Calculated properties

formula  symmetry  observed  functional  result
MnB2  P6/mmm, No. 191  volume = 7.92 Å³/atom (diffraction)  MACE-MPA-0 (machine-learned potential)  average volume per atom 7 Å³/atom
Y2CoPt  P4/mmm  -  HSE06  lowest Γ-point phonon frequency excluding acoustic modes (imaginary reported as negative) 93.34 cm^-1
InGaAl4Sb4P2  Cm, No. 8  -  LDA  formation enthalpy -0.2 eV/atom
Hg3Zn2Se5  Cm  -  HSE06  computed direct band gap 0.630 eV